Computed values

compound & space group & method & volume [Å³ per atom] & experiment \\
\hline
ScAlO$_{3}$ & R3c & r2SCAN+D3(BJ) & 10 & ScAlO3 (Pnma): volume 9.30 Å³/atom (diffraction) \\
ordered Hf$_{0.5}$Zr$_{0.5}$O$_{2}$ & Pc & DFT-PBEsol & 11 & - \\
LiNiO$_{2}$ & C2/m & DFT-PBE & 9 & - \\
ordered Sn$_{0.25}$Ge$_{0.75}$O$_{2}$ & Pmmm & DFT-PBE & 11 & - \\
ordered KI$_{0.5}$Cl$_{0.5}$ & P4/mmm & PBE+D3(BJ) & 38 & - \\
orthorhombic lithium aluminum bromide & Cmmm, no. 65 & DFT-PBEsol & 25 & - \\
TiTaC & Imma & DFT-PBEsol & 13 & - \\
LiMg$_{2}$Pt & Fm$\bar{3}$m & SevenNet-l3i5 (machine-learned potential) & 17 & - \\
ordered LaB$_{2}$O$_{4}$Br$_{0.5}$Cl$_{0.5}$ & P1 & AM05 & 14 & - \\
In$_{2}$BPSb$_{2}$ & P3m1 & DFT-PBE & 27 & - \\
ZrSiO4 & F-43m & MACE-MPA-0+D3(BJ) (machine-learned potential) & 24 & ZrSiO4 (I41/amd): volume 10.97 Å³/atom (diffraction) \\
Cd$_{3}$In & Pm$\bar{3}$m & SevenNet-0 (machine-learned potential) & 24 & - \\
La$_{2}$Ni$_{2}$In & P4/mbm & PET-OMat-S (machine-learned potential) & 23 & - \\
ordered InAl$_{0.5}$Ga$_{0.5}$O$_{3}$ & R3 & PBE+D3(BJ) & 11 & - \\
rock-salt PbSe & Fm$\bar{3}$m & DFT-PBEsol & 28 & volume 28.45 Å³/atom (120 K, diffraction) \\
FeTeS & Pmn2$_{1}$ & SevenNet-l3i5 (machine-learned potential) & 17 & - \\